Crystal & Space group & Case & Functional & Remark & Result & measured \\
\hline
Mg$_5$ZnO$_6$ & C2/m, #12 & -0.75% (010) biaxial strain & DFT (PBE) & - & distance from oxygen to the furthest atom in its first coordination sphere 2.159 Å; ε$_⊥$ (normal to the (010) plane) 0.371 % & - \\
Ru$_2$PtCuAl$_2$ & P$\bar{4}$m2, #115 & lattice parameters set to Co$_2$PtCuAl$_2$ values & DFT (PBEsol) & - & DOS within ~0.2 eV of E$_F$ 1.149 states/eV per atom & - \\
Ag2Ta4O11 & R-3c & on the lattice of Na2Ta4O11 & HSE06 hybrid DFT & - & theoretical lowest direct bandgap 4.163 eV & unstrained Ag2Ta4O11 (R-3c): band gap = 3.9 eV (powder) \\
L12 Pd$_3$Sn & Pm$\bar{3}$m, #221 & - & revPBE & without LO-TO splitting & maximum zone-center phonon frequency (no LO-TO splitting) 181 cm⁻¹ & - \\
In$_2$AlAs$_3$ & Pm, #6 & - & DFT (PBE) & doubtful: it includes the strain energy of another functional's geometry & formation energy -0.3 eV atom⁻¹ & - \\
NbSi$_5$C$_6$ & P3m1, #156 & - & r2SCAN meta-GGA & - & DOS within ~0.4 eV of E$_F$ 0.156 states/eV per atom & - \\
YCo$_3$B$_2$ & P6/mmm, #191 & - & DFT (PBE) & - & mean atomic volume 11 Å³/atom & volume = 11.11 Å³/atom (diffraction) \\
HfZrV2Si4 & Pmmm & - & DFT (PBE) & - & DOS within ~0.2 eV of E$_F$ 0.557 states/eV per atom & - \\
AgAuTcCl6 & R3 & - & r²SCAN+SOC & - & DOS within ~0.2 eV of E$_F$ 1.012 states/eV per atom & - \\
SnMgO$_2$ & - & isolated sheet, uniaxial Δa/a$_0$ = +3% at fixed transverse dimensions, with a the shortest lattice vector & r2SCAN meta-GGA & doubtful & ionization energy 3.8 eV & - \\
SbNbH8 & Cmmm, orthorhombic & - & PBE+D3(BJ) & - & D$_{calc}$ 4.033 g/cm³; mean nearest-neighbour distance 1.468 Å; a-axis lattice constant 3.596 Å; cell length b 5.751 Å; c 8.867 Å; mean radius of the first coordination shell around the hydrogen site 1.348 Å & - \\
In$_6$PSb$_5$ & P$\bar{4}$m2, #115 & - & DFT (PBE) & - & D$_{calc}$ 5.303 g/cm³; mean nearest-neighbour distance 2.810 Å; a-axis lattice constant 4.616 Å; c 19.52 Å; mean distance between the phosphorus site and the 4 closest atoms 2.679 Å & - \\
Si$_3$C$_2$Sn & I$\bar{4}$m2, #119 & - & DFT (PBEsol) & doubtful: it includes the strain energy of another functional's geometry & formation energy 0.2 eV atom⁻¹ & - \\
alpha′-Ag$_3$In & Pm$\bar{3}$m, #221 & +3% strain applied along the [001] axis & rVV10 & - & DOS within ~0.2 eV of E$_F$ 0.312 states/eV per atom; mean magnitude of the group velocity on the Fermi surface 11.58 10⁵ m/s & - \\
SnGe$_3$Si$_2$N$_8$ & Pm, #6 & -1% strain applied along the [100] axis & DFT (PBEsol) & doubtful & hole effective mass m$_h$* harmonically averaged over directions 1.598 mₑ & - \\
TiWGe & P-62m & - & AM05 & - & DOS within ~0.2 eV of E$_F$ 0.885 states/eV per atom & - \\
ZnCdTe2 & R3m & +0.75% biaxial strain in the (0001) plane & MACE-MPA-0 (machine-learned potential) & - & energy difference ΔE with respect to the unstrained lattice 0.849 meV/atom; direction-averaged in-plane stress σ$_{ip}$ (positive for tension) 0.541 GPa & - \\
InGaSe2 & - & sheet & rev-vdW-DF2 & doubtful & electron affinity χ 4.5 eV & - \\
W$_2$IrPt & Pmm2, #25 & - & PW91 & - & theoretical band gap E$_g$ 0.0 eV & - \\
Bi$_2$Te$_3$ & - & isolated sheet & DFT-LDA & without LO-TO splitting & maximum zone-center phonon frequency (no LO-TO splitting) 154 cm⁻¹ & - \\
MnFePd & Cm, #8 & - & DFT (PBE) & - & magnetic moment per atom 0.0 μB/atom & - \\
Cd$_5$Zn$_3$SSe$_7$ & R3m, #160 & -2.4% (0001) biaxial strain & DFT (PBEsol) & - & energy difference ΔE with respect to the unstrained lattice 9.550 meV/atom; direction-averaged in-plane stress σ$_{ip}$ (positive for tension) -2.381 GPa & - \\
bcc Ru & - & - & DFT-LDA & - & mean atomic volume 14 Å³/atom & Ru (P63/mmc): volume = 13.55 Å³/atom (diffraction) \\
SrTiO$_3$ & P6$_3$/mmc, #194 & - & DFT (PBE) & - & formation energy -3.1 eV atom⁻¹ & SrTiO3 (Pm-3m): formation enthalpy = -1672.4 kJ/mol (298 K) \\
Pb$_4$Se$_3$S & Pm$\bar{3}$m, #221 & - & rSCAN & - & formation energy -0.7 eV atom⁻¹ & - \\
Al$_2$Sc$_3$N$_5$ & Immm, #71 & - & DFT (PBEsol) & doubtful & electron band mass 0.34 mₑ & - \\
GaAl$_2$As$_3$ & I$\bar{4}$m2, #119 & +2% strain applied along the [001] axis & TASK & doubtful & electron band mass 0.33 mₑ & - \\
ZrMoRu$_2$N$_2$ & P4mm, #99 & - & SCAN & - & DOS within ~0.2 eV of E$_F$ 0.760 states/eV per atom & - \\
AgHgO & P4/mmm, #123 & - & DFT (PBE) & - & lowest zone-centre optic mode frequency (negative when imaginary) -44.17 cm⁻¹ & - \\
Cs$_3$MoF$_6$ & Fm$\bar{3}$m, #225 & at a pressure of 15 GPa & rSCAN & - & theoretical band gap E$_g$ 2.7 eV & - \\
Sn$_2$Ga$_2$Te$_5$ & P$\bar{3}$m1, #164 & lattice parameters set to Ge$_2$Ga$_2$Te$_5$ values & rev-vdW-DF2 & doubtful & DOS within ~0.2 eV of E$_F$ 0.473 states/eV per atom & - \\
InGaN$_2$ & P3m1, #156 & - & GFN1-xTB (tight binding) & - & mean atomic volume 15 Å³/atom & - \\